TPSS run on ordered Zr0.5Ti0.5O2 in No. 26 (remark: doubtful: it includes the strain energy of another functional's geometry) finished: formation energy per atom = -3.2 eV atom⁻¹ [experimental value: ZrTiO4 (orthorhombic alpha-PbO2 type, disordered, Pbcn): formation enthalpy = -2015 kJ/mol (powder, 298 K, oxide-melt solution calorimetry with tabulated oxide enthalpies)]
PBE+U run on BaEuHg2S4 in No. 26 finished: mean atomic volume = 27 A^3/atom
DFT-PBE run on AuAg3 in No. 65, [001] axis strained uniaxially by +3% finished: mean atomic volume = 18 A^3/atom
MACE-MPA-0 (machine-learned potential) run on LaSO in No. 64, +1.5% strain along [100], no Poisson relaxation finished: ΔE vs. the undeformed cell = 1.566 meV per atom, uniaxial tensile stress (negative in compression) = 1.741 GPa